trigonal In2GaSb2As in P3m1, no. 156 by MACE-MPA-0 (machine-learned potential) -> mean atomic volume 32.1 Å^3/atom
hexagonal Hg2La in P6/mmm, no. 191, biaxially strained by -3% in the (0001) plane by DFT (LDA) -> mean atomic volume 24.2 Å^3/atom; vs experiment: unstrained Hg2La (P6/mmm): volume 25.83 Å³/atom (diffraction)
orthorhombic Zn3Mg2O5 in Imm2, no. 44, biaxially strained by +2.4% in the (010) plane by rigid-ion Morse (force field) -> mean atomic volume 12.1 Å^3/atom
Pt2PdNiSi4 in Pm by MACE-MPA-0 (machine-learned potential) -> mean atomic volume 14.4 Å^3/atom